Within DFT-r2SCAN, SrCu2Si2P2 in Immm is found to have a mass density of 4.17 g/cc, an energy above the lowest-energy combination of other phases of 149 meV per atom, an atomisation energy per atom of 4.05 eV/atom and a total DOS at the Fermi energy of 0.20 per eV per atom.
PtTl2 in Fm-3m, cubic was studied in DFT-r2SCAN, where its r2SCAN resistivity of a square wire of width 8 nm at room temperature equals 25.0 uOhm cm.
Within rev-vdW-DF2, PbTeI6 in R-3 is found to have a magnetic moment of 0.00 Bohr magnetons per atom.
Within vdW-DF3-opt2, RePS in Pmn21, orthorhombic is found to have a calculated band gap Eg of 0.00 eV.
tin monoxide in P21/c, monoclinic was studied in DFT-HSE06, where its atomic volume equals 21.0 A^3/atom. When SnO (P4/nmm) is measured, the volume is 18.13 Å³/atom (296 K, diffraction).
TcOsAl2 in P4/nmm, tetragonal was studied in DFT-PBEsol, where its electron-phonon resistivity ρe-ph at room temperature in the lowest-resistivity direction (SOC included) equals 22.88 uOhm cm, its electrical resistivity anisotropy ratio (max/min) including spin-orbit coupling equals 6.15, its electrical resistivity due to phonon scattering at 77 K in the Ziman approximation, with spin-orbit interaction equals 4.46 uOhm cm, its temperature coefficient of resistivity (TCR) due to electron-phonon scattering at room temperature, including spin-orbit interaction equals 0.374 % per K, its electron transport lifetime τtr at room temperature (Drude model, SOC included) equals 12.7 fs and its plasma frequency (PBEsol+SOC) equals 3.48 eV.
Pt2GaSb in P-6m2, hexagonal was studied in DFT-r2SCAN, where its E_f equals -0.55 eV/atom.
Ca2ErGa3 in Cmcm, orthorhombic was studied in r²SCAN, Reuss's bound at 300 K, where its r2SCAN Reuss-averaged bulk modulus at room temperature equals 45.9 GPa.
Within DFT-r2SCAN, Zr4TcOs3 in Im-3m is found to have an Allen-Dynes logarithmic average frequency ωln calculated with the r2SCAN functional of 18.4 meV and a product λ⟨ω²⟩ of EPC constant and mean square phonon frequency of 44 meV².
NiHfS2 in P3m1, trigonal was studied in DFT-r2SCAN, where its E_f equals -1.32 eV/atom.
Ca2Pb4Se3Br6 in P-3m1, trigonal was studied in r²SCAN+rVV10, where its E_f equals -1.38 eV/atom.
LiVRhGa in F-43m was studied in r²SCAN, of the electrons alone, at long wavelengths, where its birefringence equals 0.000 and its n equals 5.710.